rock-salt TmTe [No. 225], valence configuration includes 4f
functional: PBEsol+U
modulus of elasticity in shear (isotropic): 28.5 GPa
Young's modulus of a randomly oriented polycrystal: 69.5 GPa
isotropic Poisson's ratio: 0.220
single-crystal elastic constant C11: 107 GPa
single-crystal elastic constant C12: 8.7 GPa
single-crystal elastic constant C13: 8.7 GPa
observed: C11 = 102 GPa, C12 = 6 GPa

1:2 ordered perovskite Ba<sub>3</sub>MgNb<sub>2</sub>O<sub>9</sub>
functional: HSE06+D3
enthalpy of formation: -3.13 eV/atom

Cs<sub>2</sub>AgBiBr<sub>6</sub> [No. 225], r2SCAN+rVV10 optimized structure
functional: r²SCAN0
calculated smallest direct gap: 4.13 eV
observed: Cs2AgBiBr6 (Fm-3m): smallest direct gap = 2.5 eV (film, optical absorption)

Al<sub>2</sub>W<sub>3</sub>O<sub>12</sub> [No. 60]
functional: HSE06
maximum phonon frequency at Γ with the non-analytical term correction: 1080 cm⁻¹

cubic SiAs<sub>2</sub>
functional: optB86b-vdW
lattice parameter along the a axis: 6.077 Å
observed: a = 6.023 Å (diffraction)

θ-Fe<sub>4</sub>Al<sub>13</sub>
functional: PBE+D3
m<sub>spin</sub>(Fe): 0.00 μ_B

Be3Al2Si6O18 [P6/mcc]
functional: LDA
ε<sub>s</sub>: 5.4
observed: static permittivity = 6.75 (beryl)

zircon-type HoPO<sub>4</sub>
functional: HSE06
maximum phonon frequency at Γ with the non-analytical term correction: 1205 cm⁻¹

c-BN
functional: HSE06
enthalpy of formation: -1.29 eV/atom
observed: formation enthalpy = -266.8 kJ/mol (cubic (c-BN), 298 K, fluorine combustion calorimetry)

orthorhombic SiP [No. 36]
functional: vdW-DF-cx
enthalpy of formation: -0.15 eV/atom
observed: formation enthalpy = -62 kJ/mol (298 K, relative to white phosphorus)

marcasite-type OsP<sub>2</sub>
functional: rVV10
lattice parameter along the a axis: 5.170 Å
length of lattice vector b: 5.990 Å
unit cell dimension c: 2.991 Å
observed: a = 5.084, b = 5.874, c = 2.904 Å (single crystal, 120 K, single-crystal X-ray diffraction, on the paper's own axes)

α-MnAs
functional: vdW-DF-cx
V/N: 14.9 Å3/atom
observed: MnAs (Pnma): volume = 16.73 Å³/atom (diffraction)

AuSe [C2/m]
functional: rVV10
enthalpy of formation: -0.06 eV/atom
observed: formation enthalpy = -8.361 kJ/mol (powder, 298.15 K, EMF of solid-state galvanic cells)

Li2EuGeS4 [I-42m]
functional: vdW-DF-cx
enthalpy of formation: -1.30 eV/atom

rock-salt BaO [No. 225]
functional: LDA
frequency of the q = 0 transverse optical mode: 85.9 cm⁻¹
observed: zone-centre TO phonon = 132 cm⁻¹ (cubic)

BaLa<sub>2</sub>In<sub>2</sub>Se<sub>7</sub> [No. 55]
functional: B3LYP
calculated smallest direct gap: 2.01 eV

CaTe<sub>2</sub>O<sub>5</sub> [No. 14]
functional: PBE0
enthalpy of formation: -1.64 eV/atom

rock-salt LaS [Fm-3m]
functional: BEEF-vdW
bulk modulus B: 77 GPa
observed: bulk modulus = 83 GPa (fcc)

Ni<sub>2</sub>Si [No. 62]
functional: AM05
V/N: 10.6 Å3/atom
observed: volume = 10.92 Å³/atom (diffraction)

1:2 ordered perovskite Ba<sub>3</sub>MgTa<sub>2</sub>O<sub>9</sub>, structure from r2SCAN relaxation
functional: r²SCAN with its own U and V
calculated VBM–CBM gap: 4.75 eV

zircon-type ErVO<sub>4</sub>
functional: MS2
lattice parameter along the a axis: 7.052 Å
unit cell dimension c: 6.218 Å
observed: a = 7.095, c = 6.271 Å (single crystal, single-crystal X-ray diffraction)

CsCl-type TiCo
functional: vdW-DF2
bulk modulus B: 149 GPa
observed: bulk modulus = 154 GPa

antifluorite K<sub>2</sub>S, r2SCAN+rVV10 optimized structure
functional: mBJ
calculated VBM–CBM gap: 4.99 eV

Li2WO4 [R-3]
functional: r2SCAN
V/N: 13.5 Å3/atom
observed: volume = 13.61 Å³/atom (diffraction)